formula	symmetry	case	functional	remark	result	measured
orthorhombic Cd2HgS3(100) slab	#36	film thickness 6.2 Å	HSE06 hybrid DFT	-	calculated smallest direct gap 2.547 eV	-
rhombohedral Rb5AgAs2(11-20) slab	#166	film thickness 8.9 Å	HSE06 hybrid DFT	-	calculated smallest direct gap 0.252 eV	-
triclinic BaCu2Sb2Se6(010) slab	#2	film thickness 13.6 Å	HISS	-	calculated smallest direct gap 1.670 eV	-
K2CdSnS4	C2	-	HISS	-	calculated smallest direct gap 3.495 eV	-
Ba4SbBiO	I4mm	-	HSE06 hybrid DFT	-	calculated smallest direct gap 1.173 eV	-
monoclinic magnesium molybdate (MgMoO4)	#15	two-dimensional crystal, 1L	HISS	-	calculated smallest direct gap 5.648 eV	MgMoO4 (C2/m): optical gap = 4.97 eV (the energy at which the edge's Urbach tails converge, from 100 to 500 K, by optical absorption, on a single crystal)
double perovskite Cs2AgAuCl6(100) slab	#139	film thickness 10.8 Å	HISS+SOC	-	calculated smallest direct gap 2.732 eV	-
orthorhombic tin(II) oxide (SnO)	#19	(010) facet, film thickness 13.6 Å	DFT (PBEsol)	-	calculated smallest direct gap 1.291 eV	bulk SnO (P4/nmm): smallest direct gap = 2.5 eV
HgZn3S3Te	P3m1	(11-20) surface, 6.0 Å film	r2SCAN meta-GGA	-	calculated smallest direct gap 2.062 eV	-
monoclinic SnPt3S2Se6	#6	two-dimensional crystal, 1L	r²SCAN+D3(BJ)+SOC	-	calculated smallest direct gap 1.342 eV	-
MgPb3SnS5	R3m	(11-20) surface, 8.1 Å film	HSE06 hybrid DFT	doubtful: the cells may differ in a second way, such as a distortion that only some of them made, so their differences needn't come from the stated change	calculated smallest direct gap 2.149 eV	-
orthorhombic Cu2SiSe3	#36	-	HSE06 hybrid DFT	-	calculated smallest direct gap 1.821 eV	-
orthorhombic Cs2PdS2	#71	-	mTASK	-	calculated smallest direct gap 2.135 eV	-
orthorhombic Pb2CdS3	#63	-	HSE06 hybrid DFT	-	calculated smallest direct gap 1.488 eV	-
orthorhombic Sn2OFBr(110) slab	#67	film thickness 7.7 Å	HSE06 hybrid DFT	-	calculated smallest direct gap 2.617 eV	-
tetragonal GeSc2Te4	#119	-	DFT-LDA	-	calculated smallest direct gap 0.155 eV	-
orthorhombic Cd2ZnS3(100) slab	#31	film thickness 8.0 Å	HSE06 hybrid DFT	-	calculated smallest direct gap 2.883 eV	-
cubic Rb3CoH6(110) slab	#225	film thickness 11.9 Å	HISS+SOC	-	calculated smallest direct gap 3.644 eV	-
monoclinic Cu2GeO3	#9	-	r²SCAN+D3(BJ)	-	calculated smallest direct gap 0.487 eV	-
tetragonal HfFeGe(001) slab	#129	film thickness 6.2 Å	r²SCAN+rVV10	-	calculated smallest direct gap 0.792 eV	-
monoclinic InGa2As2Sb(010) slab	#8	film thickness 8.4 Å	HSE06 hybrid DFT	-	calculated smallest direct gap 1.630 eV	-
monoclinic copper antimony disulphide (CuSbS2)	#15	(110) facet, film thickness 9.8 Å	r2SCAN meta-GGA	-	calculated smallest direct gap 0.525 eV	bulk CuSbS2 (Pnma): smallest direct gap = 1.45 eV (powder, diffuse reflectance)
dilead trioxide (Pb2O3)	-	(001)-oriented slab, approximately 9 Å thick, with Si on the outermost Pb sites	HSE06 hybrid DFT	-	calculated smallest direct gap 0.850 eV	-
trigonal RaCd2Sb2(10-11) slab	#164	film thickness 11.1 Å	DFT (PBEsol)	-	calculated smallest direct gap 0.722 eV	-
Ca2NCl	P63/mmc	-	HISS	-	calculated smallest direct gap 4.227 eV	-
monoclinic RuSeTe	#14	-	HSE06 hybrid DFT	-	calculated smallest direct gap 1.924 eV; hole mass (harmonic mean over directions) 0.445 m_e	-
monoclinic Ga4NP2As(010) slab	#8	film thickness 3.7 Å	r2SCAN meta-GGA	-	calculated smallest direct gap 2.579 eV	-
tetragonal Cs3ReO4(100) slab	#121	film thickness 10.1 Å	HSE06 hybrid DFT	-	calculated smallest direct gap 1.941 eV	-
monoclinic CdSbO2F	#11	two-dimensional crystal, 2-layer-thick film	HSE06+D3	-	calculated smallest direct gap 3.215 eV	-
orthorhombic InGaS3	#36	-	HSE06+D3(BJ)	-	calculated smallest direct gap 2.958 eV	InGaS3 (P61): band gap = 2.73 eV (imaging spectroscopic ellipsometry)
rhombohedral Mg2SeI2	#166	two-dimensional crystal, 2-layer-thick film	HSE12	-	calculated smallest direct gap 4.275 eV	-
AlP3	-	(10-11)-oriented slab, approximately 10 Å thick, with Ga on the outermost Al sites	r2SCAN meta-GGA	-	calculated smallest direct gap 1.045 eV	-